Simulation summary

crystal, space group, case, theory, remark, volume per atom [A^3/atom], measured
SiGe, Cm, -1.2% uniaxial strain along [010], Tersoff (force field), -, 21, -
PbRuS4, Cmmm, -, GGA-PBEsol, -, 21, -
cubic perovskite cesium cadmium chloride, -, -, GGA-PBEsol, -, 28, volume = 28.12 Å³/atom (diffraction)
TiNbCSi, R3m, pressure: 6 GPa, revTPSS, -, 13, -
matlockite PbFCl, -, uniaxially strained by -3% along [001], GGA-PBEsol, -, 20, unstrained PbFCl (P4/nmm): volume = 20.31 Å³/atom (diffraction)
Sc2InGaO6, P-3m1, uniaxially strained by -1.5% along [11-20], GGA-PBE, -, 13, -
MgCo2SnO6, Amm2, -, PBE+U, -, 12, -
Sn2BiTaO6, Pmm2, -, rVV10, -, 17, -
rock-salt aluminum phosphide, Fm-3m, -, GGA-PBEsol, -, 16, -
Sc2Pd3Al3, P-4m2, "biaxial ε∥ = +0.75%, (001) plane", r²SCAN, -, 17, -
KLiBi2O6, R32, uniaxially strained by -3% along [1-100], CHGNet 0.3.0+D3(BJ) (machine-learned potential), -, 14, -
SrV12Mn16, I-42m, -, GGA-PBE, -, 13, -
HfGeSi2O8, Immm, -, PBEsol+U, -, 9, -
Li2TaNbO6, R3, -2.4% uniaxial strain along [11-20], PET-OMat-S+D3(BJ) (machine-learned potential), -, 10, -
CoPb2TeO6, Fm-3m, +2% biaxial strain in the (001) plane, PET-OMat-S (machine-learned potential), not the ground state, 14, unstrained CoPb2TeO6 (Fm-3m): volume = 12.82 Å³/atom (diffraction)
AgHgI2, P3m1, -, GGA-PBEsol, -, 38, -